Calculated properties

Calculations on CaPbCdF6 (space group P-3m1, #164) with r2SCAN+rVV10 yield an average volume per atom of 14.3 Å³/atom.
Calculations on the NiCuZn2(001) surface (space group Pmmn, #59) (spin polarization neglected) with r2SCAN yield a WF of 4.69 eV.
Calculations on NbO(PO4) (space group P2_1/c, #14) with the study of doping limits (r2SCAN, against HSE06's band edges) yield an n-type doping limit below the conduction band minimum of -0.91 eV.
With r2SCAN, we obtain for ilmenite-type NaNbO3 (space group R-3, #148) an average volume per atom of 12.8 Å³/atom. As measured, it has a volume of 12.83 Å³/atom (diffraction).
Calculations on the AlCrS3(010) surface (space group Cmc2_1, #36) with r2SCAN+rVV10 yield a VBM depth below vacuum of 6.63 eV.
Calculations on SnGe2As4 (space group I-4, #82) with r2SCAN+rVV10 yield a bulk elastic modulus of 49 GPa.
Calculations on CsLaS2 (space group R-3m, #166) with r2SCAN yield an E_f of -2.18 eV per atom.
With HSE06, we obtain for Cu2SiO3 (space group P2221) a calculated E_gap of 3.50 eV.
With r2SCAN, we obtain for VBe2C2 (space group P-3m1, #164) a net magnetic moment μ of 0.00 μB/atom.
With HSE06+D3, we obtain for ScSbO2S (space group Pnma, #62) a calculated E_gap of 2.28 eV.
Calculations on Si2ON2 (space group Ima2, #46) (pair: N O) with PET-MAD, in a cluster expansion on structures that the potential relaxed and DFT didn't (remark: or higher) yield a disordering temperature T_dis (MLIP-CE) of 4000 K and a temperature for complete loss of chemical long-range order from an MLIP cluster expansion (CE) of 4000 K.
Calculations on double perovskite La2MgZrO6 with r2SCAN yield a net magnetic moment μ of 0.00 μB/atom.
With HSE06, we obtain for Gd10Lu3Sc3O24 (space group P-1, #2) a calculated lowest direct bandgap of 5.73 eV and a calculated fundamental gap including spin–orbit effects of 5.52 eV.
With r2SCAN, we obtain for a hydrogen interstitial in TaCoGe (space group F-43m, #216) (remark: in a cell of 12 atoms, may include the filling of a band) a H binding energy (one added atom) of -1.48 eV.
With r2SCAN, we obtain for the (11-20) surface of La3BeAlO7 (space group P63) (remark: on (11−20), C next to La, H to La and O) a r2SCAN CH4(g) dissociative chemisorption barrier of 0.74 eV, a r2SCAN E_act for CH4_ads dissociation of 0.98 eV and a r2SCAN transition-state energy for CH4 dissociation of 0.74 eV.
With r2SCAN, we obtain for the (314) surface of Ta2WRe4Al (space group I4/mmm) a WF of 4.38 eV.